Computed values

Y0.5Gd1.5O3 in Ia-3, random alloy
functional: r2SCAN
energy of formation: -3.76 eV per atom

SnVI4 in C2/m
functional: r²SCAN+U+rVV10
energy of formation: -0.62 eV per atom

(YxSc1−x)2O3 (x = 0.104) in No. 206, random-alloy phase
functional: r2SCAN
energy of formation: -3.85 eV per atom

(BaxSr1−x)2SiO4 (x = 0.25) in No. 62, random-alloy phase
functional: r2SCAN
remark: The cell didn't keep the structure that is given, since the atoms of one kind of site moved 0.33 Å together, so its values are those of a distorted form
energy of formation: -3.28 eV per atom

Ti2TeSe3 in No. 12
functional: r²SCAN+rVV10
energy of formation: -1.19 eV per atom

CoV2Se4 in No. 12
functional: r2SCAN
energy of formation: -0.79 eV per atom

8H polytype of cadmium diiodide in No. 156
functional: r²SCAN+rVV10
energy of formation: -0.71 eV per atom
lab value: CdI2 (phase not stated): formation enthalpy -203 kJ/mol (298 K)

Ni5O8 in No. 12
functional: r²SCAN+U
energy of formation: -0.88 eV per atom

InxGa1−xSe (x = 0.5) in No. 194, random-alloy phase
functional: r²SCAN+rVV10
energy of formation: -0.65 eV per atom

Zr3TeCl7 in P3m1
functional: r²SCAN+rVV10
energy of formation: -1.96 eV per atom

Co0.492Au0.508 in Fm-3m, random alloy
functional: r2SCAN
energy of formation: 0.20 eV per atom

ZrIrxPd1−xGe (x = 0.75) in No. 62, random-alloy phase
functional: r2SCAN
energy of formation: -0.95 eV per atom

AgIn(Te1−xSx)2 (x = 0.25) in No. 122, random-alloy phase
functional: r²SCAN+rVV10
energy of formation: -0.37 eV per atom

CuAu-ordered copper indium disulfide in No. 115
functional: r2SCAN
energy of formation: -0.64 eV per atom
lab value: CuInS2 (I-42d): formation enthalpy -221.7 kJ/mol

(BixB1−x)2Te3 (x = 0.9335) in No. 166, random-alloy phase
functional: r²SCAN+rVV10
remark: The cell didn't keep the structure that is given, since its atoms moved up to 1.2 Å from their sites, so its values are those of a distorted form
energy of formation: -0.21 eV per atom

SrxBa1−xGd2O4 (x = 0.375) in No. 62, random-alloy phase
functional: r2SCAN
energy of formation: -3.49 eV per atom